DFT results

At the DFT (PBE) level, the (10-10) surface of SiC [P63/mmc] (5.0 Å film) shows a mean distance to the nearest neighbour of 1.983 Å, a distance between the film's outermost nuclei of 3.911 Å and a shortest distance between two atoms of 1.971 Å. According to PBE+D3(BJ), Sc2Se2Te [R3m, #160] (biaxially strained by -1% in the (0001) plane) has a lattice constant a of 3.841 Å and a lattice constant c of 28.53 Å. According to r2SCAN+rVV10, a two-dimensional crystal of BiLuOS2 [P4/nmm, #129] (number of layers: 1) has a calculated smallest direct gap of 0.979 eV. At the PET-OMat-S (machine-learned potential) level, Hf2O8TiZr [P1, #1] shows a volume of 11.5 Å³ per atom. According to r2SCAN meta-GGA, the (111) surface of cubic Ag2O [Pn-3m] (8.1 Å film) has a mean distance to the nearest neighbour of 2.063 Å, a distance between the film's outermost nuclei of 6.764 Å and a shortest distance between two atoms of 2.032 Å. At the DFT (PBE) level, B2 MoTa shows a transverse speed of sound in a polycrystal of 2.398 km/s and an elastic Debye temperature of 312.9 K. According to DFT (PBEsol), LaSn8Sr [Amm2, #38] has a volume of 27.4 Å³ per atom. At the DFT (PBEsol) level, CsCaBr3 [P63/mmc] shows a volume of 36.3 Å³ per atom. According to RPBE, the (11-20) wurtzite copper(I) chloride surface [P63mc, #186] (film thickness 3.7 Å) has an ionization potential of 4.72 eV. At the DFT (PBE) level, the (100) surface of Y3Al2 [P42/mnm] (16.5 Å film) shows a surface energy of 1.18 J/m². At the PBE+D3(BJ) level, a sheet of SnGeS2Se2 [P2/m] (3 layers) shows an ionization potential of 5.72 eV. At the HSE06@PBE level, the (11-20) wurtzite cadmium telluride surface [P63mc, #186] (film thickness 7.0 Å) shows a calculated smallest direct gap of 2.407 eV. In the lab, CdTe (P63mc) shows a band gap of 1.47 eV (film, UV-Vis absorption). At the DFT (PBEsol) level, the (10-10) CN2Zr3 surface [P-3m1, #164] (film thickness 11.3 Å) shows a surface energy of 2.95 J/m². According to DFT (PBEsol), Cl3FLi4 [Pm-3m, #221] has a mean electronic relative permittivity of 2.838, a long-wavelength refractive index (mean over directions) of 1.685 and a birefringence (extraordinary less ordinary index) of 0.000. According to HSE06@PBE, a two-dimensional crystal of Ba3Bi4CaF4S8 (remark: doubtful) has an electron affinity of 4.31 eV. At the SevenNet-0 (machine-learned potential) level, ordered Ta0.5Nb1.5O5 [Pm, #6] shows an energy of formation of -2.60 eV per atom. According to PET-OMat-S (machine-learned potential), a neutral As-on-P antisite (site 2 of 2) in Ga3P2As [P3m1] (24-atom cell, from the pure elements) has a defect formation energy of 0.20 eV. At the DFT (PBEsol) level, Ga substituting for Cd (Ga_Cd) in CdHg2Te4Zn [I-4, #82] (1 in every 4 substituted) shows a calculated gap between filled and empty levels of 0.000 eV. According to SevenNet-0 (machine-learned potential), AsO6PbSb [P312, #149] has a bulk modulus of 95 GPa. According to HSE06 hybrid DFT, the neutral O vacancy (V_O) in ordered Mg0.5Zn0.5O [R-3m, #166] (cell size N_atoms = 52) has a calculated widest gap near the Fermi level of 3.004 eV and a calculated gap between filled and empty levels of 3.004 eV. In the lab, Mg0.5Zn0.5O (alloy) shows a band gap of 4.5 eV (film). According to DFT-LDA, the neutral Si vacancy (V_Si) (site 3 of 4) in ordered Ge0.3Si0.7 [C2, #5] (Ge-rich environment, 40 atoms per supercell) (remark: doubtful: it includes the strain energy of another functional's geometry) has a defect formation energy of 3.64 eV. According to DFT (PBEsol), the (110) Cr2In surface [I4/mmm, #139] (film thickness 8.5 Å) has a work function of 4.71 eV. According to DFT (PBE), Na2HgSn [F-43m] has a volume of 25.0 Å³ per atom. According to DFT (PBE), neutral Ga on the In site (Ga_In) in CuPt-ordered In0.5Ga0.5P [R3m, #160] (cell size N_atoms = 28) has a calculated widest gap near the Fermi level of 0.577 eV and a calculated gap between filled and empty levels of 0.577 eV. Experimentally, undoped In0.5Ga0.5P (R3m) has a band gap of 1.8 eV (spontaneously ordered sample, approximate value).